Crystal; Symmetry; Case; Functional; Remark; Result; measured
SnBiSbTe4; C2/m, no. 12; -; vdW-DF2; doubtful: the gap is so narrow that the bands may be inverted; effective mass of electrons 0.11 m0; -
ordered Ta0.4Nb0.6N; P-6m2, no. 187; neutral V(Nb) defect (site 2 of 2), vs. pure elements, 40 atoms/cell; r2SCAN+D3(BJ)-ATM; -; E_form 4.12 eV; -
cubic Rb3Bi; Fm-3m, no. 225; -; PBE+D3; -; volume 46.2 A^3/atom; -
orthorhombic tridymite (silica); C2221, no. 20; (1 1 0) surface plane, thickness t = 13.2 Å; SevenNet-0 (machine-learned potential); -; surface formation energy 1.69 J/m^2; SiO2 (phase not stated): mean surface energy = 0.307 J/m² (silica)
ordered Sn0.5Ge0.5SSe; Pm, no. 6; ultrathin sheet, 1 layer thick; LDA; doubtful; ionization energy 6.22 eV; -
Cu2O; Pn-3m; Mg substituting for Cu, 6.25% Mg; PBE; -; "a-axis lattice constant 4.337 Å; average bond length at the dopant site (2 nearest neighbors) 1.935 Å; relative variation of the volume per atom 1.944 %"; -
ordered W0.5Mo0.5STe; P-6m2, no. 187; neutral Te(W) defect, vs. pure elements, 24 atoms/cell; MACE-MPA-0 (machine-learned potential); doubtful: it includes the strain energy of another functional's geometry; E_form 3.60 eV; -
Fe (iron); I4/mmm, no. 139; Mn(Fe) defect, 1 in every 32 substituted; SevenNet-0 (machine-learned potential); doubtful; ΔE_sub -0.15 eV; -
CuAu-ordered GaP0.5As0.5; -; neutral V(As) defect, +1% biaxial (001) strain, 32-atom supercell, elemental reference states; PBE; -; E_form 3.26 eV; -
InAl6P5As2; Imm2, no. 44; neutral P(As) defect (next to 2 Al and 2 In), periodic cell with 28 atoms; revTPSS; -; "theoretical width of the largest electronic gap close to EF 1.322 eV; theoretical gap between the highest occupied and lowest unoccupied levels 1.322 eV"; -
Sb2SeTe2; R3m; sheet, 3 layers; PBEsol+D3(BJ); doubtful: the gap is so narrow that the bands may be crossed or inverted; theoretical direct gap Eg,dir 0.147 eV; bulk Sb2SeTe2 (alloy, R-3m): band gap = 0.42 eV (98 K, FTIR)
ordered Sn0.75Si1.25GeC; P3m1, no. 156; neutral V(C) defect (site 1 of 4), periodic cell with 48 atoms; LDA; -; density of electronic states g(E) within roughly 0.4 eV on either side of the Fermi level 0.233 states/eV per atom; -
PdF4; I41md; (100) surface, 9.9 Å film; PBE; doubtful: it includes the strain energy of another functional's geometry; surface formation energy 0.61 J/m^2; -
zinc-blende aluminum phosphide; F-43m, no. 216; -; GW (G0W0@PBE); -; theoretical bandgap 2.24 eV; band gap = 2.43 eV (zincblende, 300 K, indirect)
SnSSe(1 1 0) slab; I41md, no. 109; thickness t = 7.9 Å; LDA; -; surface formation energy 0.42 J/m^2; -
SnSi3O8; P2; -; PBE+D3; -; volume 8.9 A^3/atom; -
InSi2TaO8; I-4m2, no. 119; Ti(In) defect, 1 in every 4 substituted; PBE; -; "net spin magnetization integrated over the cell 1 μ_B; largest atomic spin magnetic moment 0.669 μ_B"; -
HfSn; -; (11-20)-cut slab, approximately 8 Å thick; LDA; -; work function 3.92 eV; -
PdAuSn8; C222, no. 21; -; r2SCAN; doubtful; density of electronic states g(E) within roughly 0.2 eV on either side of the Fermi level 0.400 states/eV per atom; -
Ge2Si2C; Cm, no. 8; Bi(Ge) defect (next to 4 Ge), 1 in every 12 substituted; r2SCAN; -; density of electronic states g(E) within roughly 0.4 eV on either side of the Fermi level 0.177 states/eV per atom; -
CsSnICl2; P4/mmm, no. 123; -; r2SCAN; -; directionally averaged hole effective mass (harmonic mean) 0.071 m0; -
InGaAlP3(11-20) slab; P3m1, no. 156; thickness t = 6.0 Å; PBE; -; ionization energy 5.48 eV; -
Bi2SSeTe; R3m; sheet, 2 layers; PBE+D3(BJ); doubtful; electron affinity 4.42 eV; -
KAg3Se2(1 0 0) slab; C2/m, no. 12; thickness t = 22.6 Å; PET-OMAD-S (machine-learned potential); -; surface formation energy 0.50 J/m^2; -
Ge7SeTe6; R3, no. 146; neutral Ge(Te) defect (site 2 of 2), vs. pure elements, 28 atoms/cell; MACE-MPA-0 (machine-learned potential); -; E_form 1.13 eV; -
HfTi2N3; I4/mmm; (110) surface, 8.7 Å film; r2SCAN+rVV10; -; density of electronic states g(E) within roughly 0.2 eV on either side of the Fermi level 0.464 states/eV per atom; -
Pb3SSe2; Immm; (100) surface, 4.3 Å film; PBEsol; -; ionization energy 4.81 eV; -
Heusler Co2MnGa; Fm-3m, no. 225; -; PBE; -; volume 11.6 A^3/atom; -
WCrSi4; Cmmm; -; PET-OMat-S (machine-learned potential); -; lowest optical phonon frequency at Γ (imaginary shown as negative) 188.0 cm-1; -
PbV2O6 (lead metavanadate); C2/m, no. 12; ultrathin sheet, number of layers: 2; LDA; -; electron affinity 5.88 eV; -
Ni2Al5; R-3m, no. 166; -; PBE; -; lowest optical phonon frequency at Γ (imaginary shown as negative) 67.00 cm-1; -
Hf4TiC2N3; Cm, no. 8; neutral V(N) defect (site 1 of 3), vs. pure elements, 30 atoms/cell; r2SCAN; doubtful; E_form 3.58 eV; -